Calculations on Pb2VO2(SeO3)2Cl (P2_1) (r2SCAN-optimized structure) with B3LYP yield a calculated band gap of 2.8 eV. Measurements on Pb2VO2(SeO3)2Cl (monoclinic) find a band gap of 2.41 eV.

Calculations on Hg3AsS4Cl (P6_3mc) with r²SCAN+D3 yield a cell parameter a of 7.487 Å and a c-axis lattice parameter of 8.974 Å. Experimentally, Hg3AsS4Cl (P63mc) has a = 7.451, c = 9.003 Å (hexagonal).

With r2SCAN, we obtain for tetragonal BaWO4 (geometry optimized at the r²SCAN-D4 level) (remark: of the electrons alone, at long wavelengths) a n of 1.81 and a birefringence of 3.86e-05. Measurements on BaWO4 (I41/a) find a refractive index of 1.84 (tetragonal, at 1064 nm).

With r²SCANh, we obtain for tetragonal CsAuBr3 perovskite a volume of 35 Å³ per atom.

With optB86b-vdW, we obtain for rock-salt HfN (Fm-3m) a volume of 12 Å³ per atom. In the lab, it shows a volume of 11.53 Å³/atom (diffraction).

With HSEsol, we obtain for rock-salt NaF (Fm-3m) a frequency of the q = 0 transverse optical mode of 251 cm-1. Measurements on NaF (Fm-3m) find a zone-centre TO phonon of 246 cm⁻¹ (far-infrared spectroscopy).

Calculations on hexagonal Pd2Si with r2SCAN yield a longitudinal sound velocity of 5.27 km/s, a speed of sound (shear) of 2.37 km/s and a Θ_D of 321 K. In experiments on it, the Debye temperature is 337 K (calorimetric, low-temperature specific heat).

With SCAN, we obtain for A15 Cr3Ga (Pm-3n) a volume of 14 Å³ per atom. As measured, it has a volume of 12.58 Å³/atom (diffraction).

Calculations on half-Heusler TiPtSn (F-43m) with HSEsol yield a volume of 19 Å³ per atom. When it is measured, the volume is 19.48 Å³/atom (diffraction).

With optB88-vdW, we obtain for CeCu2Si2 (I4/mmm) a Ce spin moment of 0.53 μB. In the lab, it shows an ordered moment of 0.1 μB (for Ce, spin-density wave, stoichiometric, approximate, neutron scattering).

With revPBE+D3, we obtain for Ce3Ga3Ge2O10S3 (P-62c) a Ce spin moment of 0.93 μB.

Calculations on orthorhombic CsPbBr3 with optB86b-vdW (remark: it relaxed far from the starting structure) yield a bulk modulus B_0 of 18 GPa. As measured, it has a bulk modulus of 17.5 GPa (orthorhombic perovskite, 300 K, high-pressure synchrotron powder XRD).